Formula  Space group  experiment  Method  Result
HgCdS2  P-4m2, #115  -  r2SCAN  theoretical lowest direct bandgap 0.62 eV
γ-FeO(OH)  Cmc21, #36  -  HSE06  theoretical lowest direct bandgap 3.56 eV
hexagonal CsMgCl3  P63/mmc, #194  band gap 8.5 eV  HSE06  theoretical lowest direct bandgap 6.66 eV
TiVBr6  C2, #5  -  r²SCAN+U+rVV10  theoretical lowest direct bandgap 0.78 eV
Al2Se3  Cc, #9  Al2Se3 (defect wurtzite, P63mc): band gap 3.1 eV (300 K), density 3.91 g/cm³  HSEsol  theoretical lowest direct bandgap 2.87 eV; theoretical density 3.94 g/cm^3
Co2ICl3  C2, #5  -  r2SCAN  theoretical lowest direct bandgap 1.96 eV
Pb2PaO4I  P4/mmm, #123  -  HSE06  theoretical lowest direct bandgap 3.05 eV
TiTeI2  C2/m  -  HSE06  theoretical lowest direct bandgap 1.03 eV; theoretical density 4.63 g/cm^3; energy above the lowest-energy combination of other phases 91 meV per atom
V2O5  I41, #80  V2O5 (Pmmn): smallest direct gap 2.3 eV (powder, diffuse reflectance)  HSE06  theoretical lowest direct bandgap 4.52 eV
KNaSnTe5  I4/mcm, #140  -  HSE06  theoretical lowest direct bandgap 1.06 eV
Cs2Sn2Se2S3  C2/c, #15  -  HSE06  theoretical lowest direct bandgap 2.16 eV
TiCl3  P-31c, #163  -  r²SCAN+rVV10  theoretical lowest direct bandgap 0.57 eV